{"formula": "rhombohedral MgRuP2", "sg": "R3m", "xc": "DFT (PBEsol)", "average electron speed at the Fermi level [10⁵ m/s]": 3.551}
{"formula": "hexagonal B2NSb", "sg": "P-6m2", "xc": "rev-vdW-DF2", "ΔEf [eV/atom]": 1.54}
{"formula": "tetragonal MgLa4HgSe8", "sg": "I-4", "xc": "PET-MAD-S 1.6 (machine-learned potential)", "ΔEf [eV/atom]": -1.84}
{"formula": "HAlO2", "sg": "Pa-3", "case": "+1.6% uniaxial strain along [001]", "xc": "HSE06@PBE", "calculated E_gap [eV]": 7.25}
{"formula": "tetragonal Ge5C", "sg": "I-4m2", "xc": "DFT (PBEsol)", "average volume per atom [A^3/atom]": 18.9}
{"formula": "monoclinic ZrTi3O8", "sg": "P2", "case": "-1.6% [001] uniaxial strain", "xc": "DFT (PBEsol)", "remark": "doubtful", "average electron effective mass [m₀]": 3.78}
{"formula": "MnMo", "sg": "Pm-3m", "xc": "optB86b-vdW", "average volume per atom [A^3/atom]": 13.1}
{"formula": "orthorhombic SrTiNi2Zn", "sg": "Amm2", "case": "under biaxial strain of +2% in the (001) plane", "xc": "DFT (PBEsol)", "average volume per atom [A^3/atom]": 18.0}
{"formula": "hexagonal LaPd5", "sg": "P6/mmm", "case": "under biaxial strain of +1.5% in the (0001) plane", "xc": "DFT (PBEsol)", "D(E) averaged from about 0.2 eV below to about 0.2 eV above EF [states/eV per atom]": 0.864}
{"formula": "tetragonal V2CN", "sg": "P4/mmm", "case": "-2.4% (110) biaxial strain, out-of-plane dimension fixed", "xc": "DFT (PBE)", "lowest zone-center optical phonon frequency (negative if imaginary) [cm-1]": 182.9}
{"formula": "orthorhombic SnSiO4", "sg": "Cmmm", "case": "under biaxial strain of -2% in the (001) plane", "xc": "DFT (PBEsol)", "low-frequency dielectric constant": 13.0}
{"formula": "cubic perovskite lead titanate", "case": "initialized in Pm-3m symmetry", "xc": "r2SCAN meta-GGA", "average volume per atom [A^3/atom]": 12.2, "measured": "PbTiO3 (P4mm): volume = 12.68 Å³/atom (298 K, diffraction)"}
{"formula": "MoW3S2Se6", "case": "sheet, +2% biaxial strain in its plane", "xc": "DFT (PBEsol)", "remark": "doubtful", "hole eff. mass (directional harmonic avg.) [m₀]": 0.453}
{"formula": "tetragonal lithium indium oxide (LiInO2)", "sg": "P4/nmm", "case": "under biaxial strain of -1.5% in the (001) plane", "xc": "PBE+D3(BJ)", "remark": "without LO-TO splitting", "top zone-centre optical mode [cm-1]": 707}
{"formula": "hexagonal SnSiC2", "sg": "P-6m2", "xc": "DFT-LDA", "calculated direct gap Eg,dir [eV]": 0.718}
{"formula": "hexagonal PtCu3", "sg": "P-6m2", "xc": "DFT (PBE)", "calculated E_gap [eV]": 0.00, "measured": "PtCu3 (disordered fcc (A1), Fm-3m): band gap = 0 eV (metallic, no gap)"}